DFT results

paraelectric CsH₂PO₄ / r²SCANh / volume 14 Å³/atom; vs measured: volume 14.67 Å³/atom (diffraction)
γ-InSe (R3m) / r²SCAN+rVV10 / energy of formation -0.7 eV/atom; vs measured: formation enthalpy -118 kJ/mol (powder, 298 K, standard enthalpy from Barin's thermochemical tables)